Simulation summary

1. BaMg2P2O8 (space group P-3), -3% biaxial strain in the (0001) plane, other dimensions held: DFT (PBEsol) me* 0.51 m0
2. SrAg2S2 (space group I41/amd), -0.75% uniaxial strain along [100]: DFT (PBEsol) harmonic mean of the directional hole effective masses 0.402 m0, E_strain 0.287 meV/atom, uniaxial stress σ (positive in tension) -0.488 GPa
3. HfTaSiGe (space group P21/m): PET-OMat-S (machine-learned potential) formation energy from the elements -0.48 eV atom⁻¹
4. CuIn2AsSe2 (space group I-4m2): DFT (PBEsol) formation energy from the elements -0.32 eV atom⁻¹
5. intermetallic Mg3NbAu4 (space group P4/mmm), +1% biaxial strain in the (001) plane: MS-PBEl mean atomic volume 17.4 A^3/atom
6. intermetallic TiMnRh2 (space group P4/mmm): SCAN (remark: not the ground state) net spin moment 1.14 Bohr magnetons per atom
7. manganese copper telluride MnCu3Te4 (space group P-42m), on the lattice of MnFe3Te4: DFT (PBEsol) average nearest-neighbor distance 2.522 Å, mean radius of the first coordination shell around the copper site 2.552 Å
8. intermetallic Sc2RuIr (space group Fm-3m): rev-vdW-DF2 mean atomic volume 16.3 A^3/atom
9. Mg6GeO8 (space group Fm-3m): BLYP (remark: doubtful: it includes the strain energy of another functional's geometry) formation energy from the elements -2.69 eV atom⁻¹
10. Ti3Ag3Au (space group Cmcm), Cmcm order with 44% unlike pairs: DFT (PBEsol) formation energy from the elements -0.16 eV atom⁻¹
11. GeBr4 (space group I-42m), at 1.5 GPa: DFT-LDA harmonic mean of the directional hole effective masses 1.472 m0
12. BiNS2F6 (space group Cmmm), +0.75% shear strain between [100] and [010]: GW (G0W0@HSE06) computed smallest valence-to-conduction band gap at the same k-point 5.643 eV
13. intermetallic Ti2Ni7 (space group Fmmm): r2SCAN meta-GGA mean atomic volume 11.6 A^3/atom
14. V5ReFe4 (space group P4/mmm): SevenNet-l3i5 (machine-learned potential) formation energy from the elements -0.23 eV atom⁻¹
15. iron cobalt boride FeCoB2 (space group Amm2), +2% biaxial strain in the (100) plane: optB86b-vdW density of states N(E) averaged over approximately EF ± 0.2 eV 0.644 states/eV per atom, average vF 2.111 10⁵ m/s, spin polarisation in the vicinity of the Fermi level -29.90 %, maximum spin magnetic moment on a single atom 0.971 Bohr magnetons
16. intermetallic Fe3Pt8 (space group C2/m): DFT (PBEsol) bulk modulus B0 251 GPa
17. Sc3SbSe2Te4 (space group Pm): HSE06+D3 mean atomic volume 28.5 A^3/atom
18. intermetallic MoCu2Al (space group P4/mmm): RPA@r²SCAN formation energy from the elements 0.00 eV atom⁻¹
19. intermetallic Fe2Co3Pd4 (space group C2/m): r2SCAN meta-GGA mean atomic volume 13.2 A^3/atom
20. trirutile MgTa2O6, +3% uniaxial strain along [110]: HSE06 hybrid DFT computed band gap 4.38 eV; vs experiment: MgTa2O6 (P42/mnm): optical gap 4.28 eV (at an unstated temperature, from the absorption edge in transmission, on a single crystal)
21. wolframite InTaO4 (space group P2/c), +1% biaxial strain in the (010) plane: DD-RSH-CAM computed smallest valence-to-conduction band gap at the same k-point 6.325 eV, median photon energy of the optical transitions 10.82 eV
22. PbGe2SSe2 (space group Imm2), at 4 GPa: LAK computed smallest valence-to-conduction band gap at the same k-point 0.719 eV
23. manganese niobium gallium carbide MnNbGaC (space group P-6m2): r2SCAN meta-GGA mean atomic volume 13.3 A^3/atom
24. double perovskite Ba2YNbO6, +1% uniaxial strain along [111], other dimensions held: DFT (PBEsol) (remark: doubtful) harmonic mean of the directional hole effective masses 1.405 m0